HoNi2P2 (I4/mmm): theory against experiment

### Volume
| source | value | notes |
|---|---|---|
| expt. | 13.83 Å³/atom | diffraction |
| r2SCAN | 13.74 Å³/atom | calculated |